[r2SCAN+rVV10] CaZn2Si2 in C2/m, no. 12: calculated band-gap energy = 0.00 eV
[HSE06] Y4In2O in I4/mmm, no. 139: calculated band-gap energy = 0.00 eV
[r2SCANh] Ag16Zn8ZrSi7O32 in P1, no. 1: calculated band-gap energy = 1.89 eV
[r2SCAN] scheelite ScVO4: calculated band-gap energy = 2.77 eV; vs measured: ScVO4 (I41/amd): optical gap = 3.49 eV (77 K, lowest band of the luminescence excitation spectrum)
[HSE06] Ga2S3 in C2/c, no. 15: calculated band-gap energy = 3.28 eV; vs measured: Ga2S3 (Cc): band gap = 3.4 eV
[HSE06] Ca3SbN in Pm-3m: calculated band-gap energy = 1.10 eV
[r2SCAN] Ca7Ce8Re8InH48 in F-43m, no. 216: calculated band-gap energy = 0.13 eV
[G0W0 with spin-orbit coupling] wurtzite InP in P6_3mc, no. 186: calculated band-gap energy = 1.50 eV; vs measured: InP (P63mc): band gap = 1.42 eV (nanostructure, 300 K, photoluminescence)
[HSE06] K2Pt3SnSe6 in P-3m1, no. 164: calculated band-gap energy = 2.05 eV
[HSE06] Na7Sr8Mn8SnH48 in Cm, no. 8: calculated band-gap energy = 1.93 eV
[HSE06] AgCdInS3 in Cm: calculated band-gap energy = 1.24 eV
[HSE06] La12Sn5Se28 in P1, no. 1: calculated band-gap energy = 1.49 eV
[r2SCANh] Li16Ta15SbO48 in Cm, no. 8: calculated band-gap energy = 3.98 eV
[HSE06] Cu2CdGeTe2Se2 in C2, no. 5: calculated band-gap energy = 0.77 eV
[r2SCAN] PbHf2O5 in Cmmm: calculated band-gap energy = 2.01 eV
[HSE06] Al3O3N in R-3m, no. 166: calculated band-gap energy = 5.86 eV
[r2SCAN] Rh3CuAl2 in P4/mmm, no. 123: calculated band-gap energy = 0.00 eV
[DD-r2SCANH with spin-orbit coupling] RbNaTiO3 in C2/c: calculated band-gap energy = 7.11 eV
[HSE06] SrBe3O4 in P-62c, no. 190: calculated band-gap energy = 5.74 eV
[DD-RSH-CAM with spin-orbit coupling] In6MoO12 in R-3, no. 148: calculated band-gap energy = 4.50 eV
[G0W0 with spin-orbit coupling] LaBiOS2 in P4/nmm, no. 129: calculated band-gap energy = 0.84 eV; vs measured: band gap = 1.0 eV (tetragonal layered, CeOBiS2 type, powder, diffuse reflectance)
[DD-r2SCANH with spin-orbit coupling] Ag4TeSe5 in P1, no. 1: calculated band-gap energy = 1.14 eV
[HSE06] Cu2CdGeTeSe3 in Cm, no. 8: calculated band-gap energy = 0.79 eV
[r2SCAN+rVV10] La5InTe4 in I4/m: calculated band-gap energy = 0.00 eV
[HSE06] SrLa4ON4 in I4/m: calculated band-gap energy = 1.38 eV
[HSE06] Au2SbS2 in C2/m: calculated band-gap energy = 1.24 eV
[HSE06] PtSiS in Pca2_1, no. 29: calculated band-gap energy = 1.88 eV
[DD-r2SCANH with spin-orbit coupling] scheelite-type ZrGeO4: calculated band-gap energy = 6.68 eV
[HSE06] In2Te2Se in Cc, no. 9: calculated band-gap energy = 1.69 eV
[HSE06] TlTeF5 in Pnma: calculated band-gap energy = 5.78 eV
[HSE06] NaCeMo2O8 in I-4: calculated band-gap energy = 2.78 eV
[an optimally tuned hybrid with spin-orbit coupling] GeAs4Se7 in P-3m1, no. 164: calculated band-gap energy = 0.45 eV